PrRh2Ge2 (I4/mmm): calculated and measured properties

Volume
- lab: 17.95 Å³/atom (diffraction)
- calculated, r2SCAN: 18.28 Å³/atom
- calculated, PBE: 18.6 Å³/atom